First-principles data

Zr3C2 (R-3m), (11-20) surface, 8.3 Å film | GGA-PBEsol | workfunction 3.12 eV
ordered TiIn0.5Ga0.5 (No. 123) | GGA-PBEsol | near-Fermi-level density of states (DOS, window half-width ≈ 0.2 eV) 0.761 states/eV per atom | ⟨vF⟩ 3.223 10⁵ m/s
AlPtTi (No. 194), neutral Al_Ti defect, pure-element reservoirs, 36-atom supercell | r2SCAN meta-GGA | defect formation enthalpy ΔHf 0.48 eV
(110) Mg3Ni4Sc surface (No. 123), d_slab = 4.4 Å | MACE-MPA-0 (machine-learned potential) | E_surf 1.05 J/m²
(100) Al3Pt2Sr2 surface (No. 12), d_slab = 14.6 Å | SOGGA (remark: doubtful: it includes the strain energy of another functional's geometry) | E_surf 1.17 J/m²
CrMoRu6 (No. 187) | r2SCAN meta-GGA | average volume per atom 13.5 Å³/atom
Bi2Mg2NaRb (No. 99) | GAM | single-crystal elastic constant C44 1.99 GPa | isotropic Poisson ratio (VRH) 0.314 | aggregate compressional wave velocity VP 2.272 km/s | polycrystalline transverse sound velocity 1.182 km/s | θD from elastic constants 118.2 K
Ni4Si2Zr3 (No. 189) | PET-OMat-S (machine-learned potential) | lowest optical phonon frequency at Γ (imaginary shown as negative) 114.5 1/cm
LaI3 (Cmcm), sheet, 3 layers | optB86b-vdW | computed E_gap 1.93 eV; vs experimental value: bulk LaI3 (Cmcm): band gap = 3.3 eV
CaMnF6 (C2/m), (010) surface, 14.3 Å film | DFT-LDA (remark: doubtful: it includes the strain energy of another functional's geometry) | E_surf 0.68 J/m²
IrNiSb2Sr, (100) surface slab, approximately 11 Å thick, indexed in the ordered unit cell, with Ru on the outermost Ir sites | r2SCAN meta-GGA | workfunction 3.85 eV
Li2O (No. 225), Si_O defect, on 1 of 16 sublattice sites | SCAN | computed largest eigenvalue gap in the neighborhood of the Fermi level 2.027 eV | computed HOMO-LUMO energy gap ΔEHL 0.000 eV; vs experimental value: undoped Li2O (Fm-3m): optical gap = 6.6 eV (optical absorption)
Al2Ga5P7 (No. 160), neutral P_Ga defect (site 4 of 5), pure-element reservoirs, 42-atom supercell | r2SCAN meta-GGA | defect formation enthalpy ΔHf 3.19 eV
(110) NSc2Zn surface (No. 63), d_slab = 9.3 Å | r2SCAN meta-GGA | near-Fermi-level density of states (DOS, window half-width ≈ 0.2 eV) 0.666 states/eV per atom
ordered GaTe0.375Se0.625 (No. 6), neutral Cu_i defect, pure-element reservoirs, 32-atom supercell | TM (remark: doubtful: it includes the strain energy of another functional's geometry) | defect formation enthalpy ΔHf 1.79 eV
(001) AsCoV surface (No. 62), d_slab = 3.4 Å | GGA-PBEsol | mean distance to the closest neighbouring atom 2.311 Å | slab thickness between the outermost nuclei 2.487 Å | shortest interatomic distance 2.275 Å
Na2Te2O7 (Imma), Ag substituting for Na (site 1 of 2), 1 in 8 | GGA-PBEsol | substitution energy 3.37 eV
C3HfTi5 (No. 12), neutral V_C defect (site 4 of 4), periodic cell with 36 atoms | mBEEF | near-Fermi-level density of states (DOS, window half-width ≈ 0.4 eV) 0.692 states/eV per atom
HfPdSi (No. 62), Ta_Hf defect, on 1 of 16 sublattice sites | r2SCAN meta-GGA | substitution energy 1.16 eV
AuNi2Zn (No. 59) | r2SCAN meta-GGA | computed E_gap 0.00 eV
ZrPt8 (C2/m) | GFN1-xTB (tight binding) | average volume per atom 18.0 Å³/atom
cubic Mg2Si, Ru_Mg defect, on 1 of 32 sublattice sites | r2SCAN meta-GGA | a-axis lattice constant 6.305 Å | doped-site bond distance d_avg, averaged over the 4 nearest neighbours 2.533 Å | ΔV/V (per-atom volumes) -1.559 %
Si11Sn (No. 21), neutral Sn_Si defect (site 5 of 5), periodic cell with 24 atoms | GGA-PBEsol | computed HOMO-LUMO energy gap ΔEHL 0.151 eV
RbO2F2 (C2/m), (100) surface, 13.3 Å film | HSE06 hybrid DFT | computed E_gap 0.00 eV